Calculated properties

Experimentally, LaOF (P4/nmm) has a = 4.08, c = 5.798 Å (298 K, powder XRD). Experimentally, LaOF (phase not stated) has a density of 6.02 g/cm³. When LaOF in P4/nmm is calculated with PBEsol, the ρ_calc is 6.943 g/cm3, the mean nearest-neighbor separation is 2.392 angstrom, the a-axis length is 3.612 angstrom, the c lattice constant is 6.377 angstrom and the avg. NN distance at the La site (9 neighbors) is 2.534 angstrom.

When TaS2H in R3m is calculated with optB88-vdW (remark: without LO-TO splitting), the top zone-centre optical mode is 1439 cm^-1.